Computed values

intermetallic NbTa2 (P-3m1, No. 164), keeping the NbMo2 lattice by GGA-PBEsol -> density of states N(E) averaged over approximately E_F ± 0.2 eV 1.182 states/eV per atom, avg. Fermi velocity v_F 4.317 10⁵ m/s, intraband plasma frequency ω_p (isotropic average) 8.255 eV, in-plane Drude plasma frequency 8.290 eV, ħω_p,c 8.185 eV, direction-averaged resistivity scaling figure of merit (ρ_0λ) 4.726 10⁻¹⁶ Ω m²
3R-CuRhO2 by GGA-PBEsol (remark: without LO-TO splitting) -> highest-frequency Γ mode without LO–TO splitting 688 1/cm
Cr3Si-type Mo3Al by GGA-PBEsol -> a 4.920 Å, calculated density 8.777 g/cc, mean distance to the closest neighbouring atom 2.533 Å [experimental value: a = 4.95 Å (A15), density = 8.619 g/cm³ (X-ray)]
Co3NiAl4 (Im-3m) by GGA-PBEsol -> density of states N(E) averaged over approximately E_F ± 0.4 eV 0.527 states/eV per atom, spin polarisation in the vicinity of the Fermi level 12.79 %, maximum local spin moment 0.241 μ_B, enthalpy of mixing ΔH_mix from the Pm-3m end members NiAl and CoAl 14.72 meV/atom
pyrite iron disulfide (Pa-3, No. 205), at 20 GPa by GGA-PBEsol (remark: doubtful: the gap is so narrow that the bands may be inverted) -> CBM effective mass 0.30 m₀
2H-LiNbS2 (P6_3/mmc, No. 194), [0001] axis strained by -1.5%, remaining dimensions unchanged by PET-MAD-S 1.6 (machine-learned potential) -> E(ε) − E(0) 1.561 meV/atom, uniaxial stress σ (positive in tension) -2.150 GPa
Heusler LiAg2Sn (Fm-3m, No. 225) by GGA-PBEsol -> a 6.549 Å, calculated density 8.072 g/cc, mean distance to the closest neighbouring atom 2.836 Å [experimental value: a = 6.592 Å (293 K, diffraction)]
gallium aluminum phosphide (GaAlP2) (P-4m2, No. 115), +1% (001) biaxial strain by GGA-PBEsol -> CBM effective mass 0.29 m₀